Calculated properties

WC predicts that rock-salt NaBr (Fm-3m) (+1% uniaxial strain along [001]) has an atomic volume of 27 Å³/atom. In the lab, unstrained NaBr (Fm-3m) shows a volume of 26.65 Å³/atom (305 K, diffraction).
EAM (force field) gives AlCu (No. 187) (remark: doubtful: it relaxed to a cell whose proportions differ from the given one's by over 8%) an atomic volume of 14 Å³/atom. As measured, AlCu (C2/m) has a volume of 14.03 Å³/atom (diffraction).